Computed values

compound & symmetry & case & lab value & functional & remark & result \\
\hline
scandium manganese aluminum arsenide (ScMn2AlAs) & No. 107 & FM & - & DFT-LDA & - & mean atomic volume 14.7 Å³/atom \\
AlLuO3 & P3m1 & - & - & GGA-PBEsol & doubtful & calculated band gap 3.03 eV \\
titanium fluoride (TiF3) & - & two-dimensional (2D) nanosheet, isotropic in-plane strain of +1% & - & HSEsol & - & maximum local spin moment 0.931 μ_B \\
rutile FeF2 & No. 136 & under +2.25% shear between [110] and [001] & unstrained FeF2 (P42/mnm): ordered moment = 4 μB (for Fe, 23 K) & GGA-PBE & - & maximum local spin moment 3.313 μ_B; strain energy 0.635 meV/atom; τ_shear 0.724 GPa \\
24R-SiC & No. 160 & - & volume = 10.37 Å³/atom (24-layer polytype, diffraction) & DFT-LDA & - & mean atomic volume 10.3 Å³/atom \\
HfW4C5 & P-6m2 & - & - & GGA-PBEsol & - & formation energy per atom -0.20 eV per atom \\
Fe2Ni3 intermetallic & No. 166 & (0001) in-plane biaxial strain of -0.75% & - & GGA-PBEsol & - & mean atomic volume 10.6 Å³/atom \\
calcium titanium oxide (CaTiO3) & No. 99 & lattice fixed to that of SrTiO3 & unstrained CaTiO3 (Pnma): electronic permittivity = 6 (square of refractive index); unstrained CaTiO3 (perovskite, Pnma): refractive index = 2.38 (at 589 nm, single value); unstrained CaTiO3 (perovskite, orthorhombic, Pnma): size of the birefringence = 0.002 (single crystal, at 589 nm) & GGA-PBEsol & - & wavenumber of the lowest-lying optical phonon at the Brillouin zone centre (negative if imaginary) 60.74 cm^-1; average high-frequency dielectric constant 5.692; directionally averaged long-wavelength refractive index 2.386; birefringence (ne − no) -0.085 \\